{"formula": "Cs2CaCd2O4", "sg": "C2/m", "case": "As substituting for O (6-fold site), 1 in 12", "xc": "HSE06", "calculated widest band gap in the vicinity of the Fermi level [eV]": 1.193, "calculated energy separation between the highest filled and lowest empty states [eV]": 1.193, "net spin magnetic moment per cell [μB]": 1, "largest local magnetic moment (spin contribution) [μB]": 0.447}
{"formula": "HfV2WO10", "sg": "P4", "xc": "r2SCAN", "calculated widest band gap in the vicinity of the Fermi level [eV]": 1.326, "calculated energy separation between the highest filled and lowest empty states [eV]": 1.326}
{"formula": "AcHBrI", "sg": "R3m", "case": "Se incorporated on the Br sublattice, 1 in 7", "xc": "HSE06+SOC", "remark": "doubtful: the moment doesn't fit the electron count, so bands are partly filled on this k-mesh", "calculated widest band gap in the vicinity of the Fermi level [eV]": 3.346, "net spin magnetic moment per cell [μB]": 0.734, "largest local magnetic moment (spin contribution) [μB]": 0.349, "max. abs. orbital moment on a single atom [μB]": 0.047}
{"formula": "SrVSi2O7", "sg": "P2_1/m", "case": "In incorporated on the vanadium sublattice, 1 in 4", "xc": "MS0", "calculated widest band gap in the vicinity of the Fermi level [eV]": 2.124, "calculated energy separation between the highest filled and lowest empty states [eV]": 0.000}
{"formula": "ilmenite-type CuVO3", "sg": "R-3", "case": "Bi incorporated on the vanadium sublattice, 1 in 8", "xc": "HSE06", "remark": "doubtful", "calculated widest band gap in the vicinity of the Fermi level [eV]": 0.452}
{"formula": "K2SCl6", "sg": "Fm-3m", "case": "neutral Cl-on-S antisite, 36-atom cell", "xc": "RS-DDH", "remark": "doubtful", "calculated widest band gap in the vicinity of the Fermi level [eV]": 1.665}
{"formula": "NaCaVO4", "sg": "Cmcm", "xc": "DD-RSH-CAM", "calculated widest band gap in the vicinity of the Fermi level [eV]": 7.648, "calculated energy separation between the highest filled and lowest empty states [eV]": 7.648}
{"formula": "GaAl3As4", "sg": "R3m", "xc": "PBEsol+D3", "calculated widest band gap in the vicinity of the Fermi level [eV]": 1.267, "calculated energy separation between the highest filled and lowest empty states [eV]": 1.267, "experimental value": "Ga0.25Al0.75As (alloy, F-43m): band gap 2.0 eV (300 K, indirect, Schottky barrier photoresponse)"}
{"formula": "Co3Se4O10Cl2", "sg": "C2/m", "case": "Fe incorporated on the Co sublattice (site 2 of 2), 1 in 6", "xc": "CAM-B3LYP", "remark": "doubtful: the cell isn't fully relaxed", "calculated widest band gap in the vicinity of the Fermi level [eV]": 6.589, "calculated energy separation between the highest filled and lowest empty states [eV]": 6.589, "net spin magnetic moment per cell [μB]": 19, "largest local magnetic moment (spin contribution) [μB]": 3.592}
{"formula": "YH6Cu3O6Cl3", "sg": "P-3m1", "case": "Se substituting for Cl (14-fold site), 1 in 6", "xc": "HSE06", "remark": "not the ground state; doubtful", "calculated widest band gap in the vicinity of the Fermi level [eV]": 1.183}
{"formula": "In5Al2As7", "sg": "I-4m2", "case": "Pb substituting for In (site 1 of 3), 1 in 10", "xc": "r2SCAN", "calculated widest band gap in the vicinity of the Fermi level [eV]": 0.218, "calculated energy separation between the highest filled and lowest empty states [eV]": 0.000}
{"formula": "Cs2GeAs2", "sg": "Ibam", "case": "Ba incorporated on the Cs sublattice, 12.5% Ba", "xc": "rSCAN", "remark": "doubtful: the cells may be in different spin or electronic states, so their differences needn't come from the stated change", "calculated widest band gap in the vicinity of the Fermi level [eV]": 0.697}
{"formula": "RuSi4P4", "sg": "P1", "case": "As incorporated on the P sublattice (site 4 of 4), 1 in 24", "xc": "HISS", "calculated widest band gap in the vicinity of the Fermi level [eV]": 2.596, "calculated energy separation between the highest filled and lowest empty states [eV]": 2.596, "experimental value": "undoped RuSi4P4 (P1): optical gap 1.9 eV (at an unstated temperature, by diffuse reflectance)"}
{"formula": "strontium hafnate (SrHfO3)", "sg": "Cmcm", "case": "Ru incorporated on the Sr sublattice (4-fold site), 1 in 8", "xc": "r2SCAN", "remark": "doubtful", "calculated widest band gap in the vicinity of the Fermi level [eV]": 1.058, "experimental value": "undoped SrHfO3 (cubic perovskite, Pm-3m): band gap 6.1 eV"}
{"formula": "HfSnPt2S8", "sg": "P1", "case": "neutral S self-interstitial, 24-atom cell", "xc": "HSE06+D3(BJ)", "calculated widest band gap in the vicinity of the Fermi level [eV]": 1.536, "calculated energy separation between the highest filled and lowest empty states [eV]": 1.536}
{"formula": "tetragonal scheelite bismuth vanadate", "case": "Zr incorporated on the vanadium sublattice, 1 in 4", "xc": "HSE06", "calculated widest band gap in the vicinity of the Fermi level [eV]": 2.604, "calculated energy separation between the highest filled and lowest empty states [eV]": 0.000}